First-principles data

chalcopyrite magnesium silicon arsenide, at 2 GPa by B1WC -> calculated smallest valence-to-conduction band gap at the same k-point 1.808 eV [expt.: MgSiAs2 (I-42d) at ambient pressure: optical gap = 1.83 eV (at an unstated temperature)]
SnGaMn (I4mm) by WC (remark: not the ground state; doubtful: it includes the strain energy of another functional's geometry) -> ΔH$_f$ 0.13 eV/atom